Computed values

When Ta3NbAs2P2 (Cm) is calculated with PET-MAD-S 1.6 (machine-learned potential), the E_form is -0.85 eV atom⁻¹.
When VPd2Zn (No. 123) is calculated with MS-B86bl (remark: doubtful: it includes the strain energy of another functional's geometry), the E_form is -0.42 eV atom⁻¹.
We ran vdW-DF3-opt2 on Mg2CdHgSeTe3 (No. 6) and found that its E_form is -0.59 eV atom⁻¹.
When BaSbAsP (No. 5) is calculated with hybrid DFT (HSE06) (remark: doubtful: it includes the strain energy of another functional's geometry), the E_form is -0.69 eV atom⁻¹.
We ran DFT (LDA) on Ni2CuAl (No. 139) (remark: doubtful: it includes the strain energy of another functional's geometry) and found that its E_form is -0.42 eV atom⁻¹. In the lab, Ni2CuAl (alloy, Pm-3m) shows a formation enthalpy of -155.6 kJ/mol (high-temperature direct reaction calorimetry).
When CoRuPt2Ni6Al6 (No. 44) is calculated with rSCAN (remark: doubtful: it includes the strain energy of another functional's geometry), the E_form is -0.53 eV atom⁻¹.
We ran hybrid DFT (HSE06) on Ag2Fe2Rh8Al3Ga (I4/mmm) (remark: doubtful: it includes the strain energy of another functional's geometry) and found that its E_form is -0.69 eV atom⁻¹.
We ran SevenNet-l3i5 (machine-learned potential) on Mo2CoNi2Si4 (No. 164) and found that its E_form is -0.32 eV atom⁻¹.
When Cs2Rb2Na8AsP3 (No. 42) is calculated with DFT (r2SCAN), the E_form is -0.43 eV atom⁻¹.
We ran rVV10 on SnSSe (No. 12) and found that its E_form is -0.39 eV atom⁻¹.
We ran rVV10 on a 2D slab of tin(II) monofluorophosphate (No. 14) (1 ML) and found that its E_form is -2.12 eV atom⁻¹.
When Y2Lu2S3O4 (No. 38) is calculated with DFT (PBEsol), the E_form is -2.95 eV atom⁻¹.
When Zr4CN3 (No. 164) is calculated with DFT (LDA) (remark: doubtful: it includes the strain energy of another functional's geometry), the E_form is -1.83 eV atom⁻¹.
We ran DFT (PBEsol) on Hf6MnZn5 (No. 71) and found that its E_form is -0.22 eV atom⁻¹.
We ran MACE-MPA-0 (machine-learned potential) on Hf3ZrP3O (No. 74) and found that its E_form is -1.48 eV atom⁻¹.
When Ti4C3As (No. 194) is calculated with DFT (PBEsol), the E_form is -0.96 eV atom⁻¹.